Formula & Space group & System & Theory & Computed max. energy gap near E$_F$ [eV] & Computed energy separation between the highest filled and lowest empty states [eV] & measured \\
\hline
cubic lithium copper titanium telluride (LiCu$_3$TiTe$_4$) & P$\bar{4}$3m, #215 & Li-site Mn (MnLi), substituted fraction x = 1/4 & LDA & 0.859 & 0.000 & undoped LiCu3TiTe4 (P-43m): band gap = 1.34 eV (powder, diffuse reflectance) \\